Calculated properties

With SOGGA11, we obtain for Sr$_{2}$NiGe$_{2}$ [C2/m] an electronic DOS in a window of about ±0.4 eV centered on the Fermi energy of 0.613 states/eV per atom.
Calculations on the Ba$_{i}$[0] defect in BaScIrO$_{6}$ [P312] (periodic cell with 27 atoms) with GGA-PBEsol yield an electronic DOS in a window of about ±0.4 eV centered on the Fermi energy of 0.395 states/eV per atom, a spin polarization near the Fermi level of 50.32 %, a total magnetization of the cell of 7.985 μB and a largest on-site spin moment of 1.109 μB.
Calculations on a neutral Rh-on-W antisite in WRh5 [P-62m] (36-atom cell) with HSE yield an electronic DOS in a window of about ±0.4 eV centered on the Fermi energy of 0.804 states/eV per atom.
With r2SCAN+SOC, we obtain for the Br$_{S}$ defect (next to 1 Ag and 3 Ni) in Ni$_{6}$AgS$_{8}$ [R$\bar{3}$] (site fraction 1/16) an electronic DOS in a window of about ±0.4 eV centered on the Fermi energy of 0.551 states/eV per atom.
With GGA-PBEsol, we obtain for a neutral Fe-on-Mg antisite (site 2 of 2) in Mg2FeRh4Ge [P4/mmm] (32-atom cell) an electronic DOS in a window of about ±0.4 eV centered on the Fermi energy of 0.499 states/eV per atom, a spin polarization near the Fermi level of -47.88 %, a total magnetization of the cell of 22.47 μB and a largest on-site spin moment of 3.314 μB.
With GGA-PBEsol, we obtain for Zr substituting for Hf in HfTi4N5 [I4/mmm] (1 in 5) an electronic DOS in a window of about ±0.4 eV centered on the Fermi energy of 0.408 states/eV per atom.
Calculations on Cr3Si-type Mo$_{3}$Pt with GGA-PBEsol yield an electronic DOS in a window of about ±0.4 eV centered on the Fermi energy of 0.993 states/eV per atom.
Calculations on the Sr$_{La}$ defect in La$_{2}$CuO$_{4}$ [Cmce] (site fraction 1/8) with HSE (remark: doubtful: a missing or small moment may come from starting with too little spin, or none) yield an electronic DOS in a window of about ±0.4 eV centered on the Fermi energy of 0.109 states/eV per atom.
With r²SCAN, we obtain for the Fe$_{Co}$ defect (site 3 of 4) in Co$_{7}$Pd$_{3}$ [P$\bar{6}$m2] (14.3% Fe doping) an electronic DOS in a window of about ±0.4 eV centered on the Fermi energy of 0.819 states/eV per atom, a spin polarization near the Fermi level of -66.23 %, a total magnetization of the cell of 14.69 μB and a largest on-site spin moment of 3.083 μB.
With GGA-PBEsol, we obtain for the Sr$_{Ba}$ defect (9-fold site) in Ba$_{2}$CaAu [P4mm] (site fraction 1/16) an electronic DOS in a window of about ±0.4 eV centered on the Fermi energy of 1.019 states/eV per atom.
Calculations on IrPt$_{11}$Ag$_{4}$ [Amm2] (near configuration) with GGA-PBEsol yield an electronic DOS in a window of about ±0.4 eV centered on the Fermi energy of 0.887 states/eV per atom and a defect pairing energy (negative when pairing is favourable) of -0.083 eV.
With r²SCAN, we obtain for the V$_{Pd}$[0] defect (site 2 of 7) in Pd$_{13}$In$_{3}$ [Amm2] (periodic cell with 32 atoms) an electronic DOS in a window of about ±0.4 eV centered on the Fermi energy of 0.773 states/eV per atom.
With HSE, we obtain for SrCoRuGe$_{2}$ [I$\bar{4}$m2] an electronic DOS in a window of about ±0.4 eV centered on the Fermi energy of 0.357 states/eV per atom.
Calculations on the Ni$_{Co}$ defect (site 1 of 7) in Co$_{7}$Ag$_{5}$Cu$_{2}$ [P3m1] (14.3% Ni doping) with GGA-PBEsol yield an electronic DOS in a window of about ±0.4 eV centered on the Fermi energy of 0.782 states/eV per atom, a spin polarization near the Fermi level of -57.21 %, a total magnetization of the cell of 10.87 μB and a largest on-site spin moment of 1.773 μB.
With r²SCAN, we obtain for the C$_{O}$ defect in Ag$_{5}$Pb$_{2}$O$_{6}$ [P$\bar{3}$1m] (site fraction 1/12) an electronic DOS in a window of about ±0.4 eV centered on the Fermi energy of 0.172 states/eV per atom.
Calculations on Hf$_{3}$CP [Cmcm] with HSE yield an electronic DOS in a window of about ±0.4 eV centered on the Fermi energy of 0.289 states/eV per atom.
Calculations on Nb$_{3}$Au$_{2}$ [I4/mmm] with LDA (VWN) yield an electronic DOS in a window of about ±0.4 eV centered on the Fermi energy of 0.657 states/eV per atom.
Calculations on the Sn$_{In}$ defect in Ba$_{3}$InO [R$\bar{3}$m] (site fraction 1/7) with r2SCAN+SOC yield an electronic DOS in a window of about ±0.4 eV centered on the Fermi energy of 0.680 states/eV per atom.
Experiment gives AgNiO2 (2H hexagonal, charge-ordered sqrt3 x sqrt3 cell, P6322) an ordered moment of 1.522 μB (for Ni, 4 K, neutron powder diffraction). With HSE, we obtain for hexagonal AgNiO$_{2}$ [P6$_{3}$/mmc] an electronic DOS in a window of about ±0.4 eV centered on the Fermi energy of 0.269 states/eV per atom, a spin polarization near the Fermi level of 99.99 % and a largest on-site spin moment of 1.220 μB.
Calculations on HfTi2N [Cmmm] with mBEEF yield an electronic DOS in a window of about ±0.4 eV centered on the Fermi energy of 0.514 states/eV per atom.
Calculations on BePbSb2 [I-42d] with GGA-PBEsol yield an electronic DOS in a window of about ±0.4 eV centered on the Fermi energy of 0.192 states/eV per atom.
Calculations on NbCrW2Os12 [P3m1] with SG4 yield an electronic DOS in a window of about ±0.4 eV centered on the Fermi energy of 0.844 states/eV per atom and a ΔH$_{mix}$ relative to NbWOs$_{6}$ (P$\bar{3}$m1) and CrWOs$_{6}$ (P$\bar{3}$m1) of 8.835 meV/atom.
With r2SCAN+D3(BJ)-ATM, we obtain for the S$_{Te}$[0] defect (next to 3 Hf) in HfSnS$_{3}$Te [Cm] (periodic cell with 24 atoms) an electronic DOS in a window of about ±0.4 eV centered on the Fermi energy of 0.061 states/eV per atom.
Calculations on the V$_{Mg}$[0] defect in ordered CaMg$_{1.5}$Zn$_{0.5}$ [P6$_{3}$/mmc] (periodic cell with 36 atoms) with r2SCAN+D4 yield an electronic DOS in a window of about ±0.4 eV centered on the Fermi energy of 0.556 states/eV per atom.
Calculations on Cu substituting for Mn in Ti3MnFe2 [P4/mmm] (1 in 4) with GGA-PBEsol yield an electronic DOS in a window of about ±0.4 eV centered on the Fermi energy of 0.594 states/eV per atom, a total magnetization of the cell of 0.000 μB and a largest on-site spin moment of 0.000 μB.
With optB88-vdW, we obtain for a neutral Nb vacancy (next to 1 Nb and 7 Ta) in Ta4Nb3 [R-3m] (28-atom cell) an electronic DOS in a window of about ±0.4 eV centered on the Fermi energy of 1.267 states/eV per atom.
With r2SCAN+D3(BJ)-ATM, we obtain for Ag substituting for Zr in rock-salt ZrC [Fm-3m] (1 in 16) an electronic DOS in a window of about ±0.4 eV centered on the Fermi energy of 0.205 states/eV per atom.
Calculations on Pt$_{2}$Cu [P$\bar{1}$] with GGA-PBEsol yield an electronic DOS in a window of about ±0.4 eV centered on the Fermi energy of 0.876 states/eV per atom.
With HSEsol, we obtain for the Ta$_{Ti}$ defect in Ti$_{2}$FePt [P4/mmm] (site fraction 1/16) an electronic DOS in a window of about ±0.4 eV centered on the Fermi energy of 0.510 states/eV per atom.
With HSE, we obtain for the Zn$_{Sn}$ defect in Zr$_{5}$SnGe$_{2}$ [Fmmm] (site fraction 1/4) an electronic DOS in a window of about ±0.4 eV centered on the Fermi energy of 0.735 states/eV per atom.
Calculations on a neutral Ti-on-Mo antisite (site 3 of 3) in TiMo3Se8 [Pmm2] (48-atom cell) with GFN1-xTB (tight binding) (remark: doubtful: it relaxed to a cell whose proportions differ from the given one's by over 8%) yield an electronic DOS in a window of about ±0.4 eV centered on the Fermi energy of 0.566 states/eV per atom.
Calculations on GaAl$_{5}$ [P$\bar{3}$m1] with SCAN yield an electronic DOS in a window of about ±0.4 eV centered on the Fermi energy of 0.391 states/eV per atom.